crystal; space group; system; method; remark; result; measured
Ba2ZrTiO6; Pmm2, no. 25; at 9 GPa; DFT (PBEsol); -; V/N 13.1 Å³ per atom; -
TiReS4; P-6m2; -; r²SCAN+rVV10; -; N(E) within ~0.2 eV of E_F 0.739 states/eV per atom; -
LiMgAs; P4/nmm; on the lattice of LiMgSb; PET-OMat-S (machine-learned potential); -; "elastic stiffness c11 51.37 GPa; elastic stiffness c12 -7.37 GPa; elastic stiffness c13 5.40 GPa; elastic stiffness c33 39.16 GPa; elastic stiffness c44 -9.63 GPa"; -
Sb10Te3; R-3m, no. 166; +3% biaxial strain in the (0001) plane, other dimensions held; LAK; -; N(E) within ~0.4 eV of E_F 0.167 states/eV per atom; -
Sn3Ge4Se7; C2/m, no. 12; -; r2SCAN meta-GGA; -; V/N 24.4 Å³ per atom; -
Ga2AlInAsP3; Cm, no. 8; -; DFT (PBEsol); -; V/N 22.0 Å³ per atom; -
Zn2STe; R3m; -; DFT (PBE); -; "isotropic shear modulus μ (Hill approximation) 25.51 GPa; VRH Young's modulus 65.87 GPa; elastic stiffness c11 90.34 GPa; elastic stiffness c12 33.91 GPa; elastic stiffness c13 30.41 GPa"; -
In2AlBSb4; Cm, no. 8; -; r2SCAN meta-GGA; -; V/N 29.0 Å³ per atom; -
In2TeS; Cm, no. 8; -; DFT (PBEsol); -; direction-averaged hole mass m_h (harmonic mean) 0.831 m₀; -
V4CN3; Pm-3m, no. 221; -2.4% uniaxial strain along [001]; DFT (PBEsol); doubtful; ΔE vs. the undeformed cell 12.12 meV per atom; -
ZrMoS4; P2/m, no. 10; -; rev-vdW-DF2; -; mean distance between the sulfur site and the 3 closest atoms 2.495 Å; -
Ga3AsP2O12; C2, no. 5; +1.6% biaxial strain in the (100) plane; rVV10; -; theoretical minimum direct band gap 3.861 eV; -
zinc-blende SiGe; F-43m, no. 216; -; GFN1-xTB (tight binding); -; theoretical minimum direct band gap 1.856 eV; -
Zr2MoRu3Si3; Amm2; -; PET-OMAD-S (machine-learned potential); -; V/N 14.9 Å³ per atom; -
Pb2TiVS6; Pmm2, no. 25; +0.8% biaxial strain in the (001) plane; DFT-LDA; -; "cell parameter a 4.658 Å; b 9.244 Å; c-axis length 4.887 Å; D_calc 5.567 g/cc; average distance from each atom to its closest neighbor 2.347 Å; minimum first-shell coordination distance d_min of V 2.055 Å"; -
ReSeTe; P-6m2, no. 187; -; DFT (PBE); -; magnetic moment per atom 0.10 Bohr magnetons per atom; -
MnFePdNi; P4mm; -; DFT-LDA; -; magnetic moment per atom 1.82 Bohr magnetons per atom; -
InAlO3; R32; +1.5% uniaxial strain along [1-100]; DFT (PBEsol); -; V/N 10.6 Å³ per atom; -
SrSnBr4; P4/nmm, no. 129; -; rVV10; -; direction-averaged hole mass m_h (harmonic mean) 1.038 m₀; -
SiC; Cm, no. 8; -; PET-MAD-S 1.6 (machine-learned potential); -; formation enthalpy -0.05 eV atom⁻¹; SiC (β, cubic, F-43m): formation enthalpy -65.3 kJ/mol (298 K)
Ag; -; -; DFT (PBEsol); -; "N(E) within ~0.2 eV of E_F 0.263 states/eV per atom; average electron speed at the Fermi level 14.20 10⁵ m/s; isotropic shear modulus μ (Hill approximation) 34.82 GPa; VRH Young's modulus 95.14 GPa; elastic stiffness c11 143.0 GPa; elastic stiffness c12 106.0 GPa"; shear modulus 28 GPa (approximate), Young's modulus 82.7 GPa (293 K, isotropic aggregate), C11 124 GPa (single crystal, 300 K), C12 93.7 GPa (single crystal, 300 K, adiabatic)
LaTa3O9; C2/m, no. 12; -0.8% uniaxial strain along [001]; DFT (PBEsol); -; theoretical minimum direct band gap 2.429 eV; -
MnIr3O4F6; Fm-3m, no. 225; -; PBE+U; -; V/N 11.2 Å³ per atom; -
FeNi2O3; P-3m1, no. 164; +1.6% biaxial strain in the (10-10) plane; DFT (PBEsol); "not the ground state; doubtful"; magnetic moment per atom 1.17 Bohr magnetons per atom; -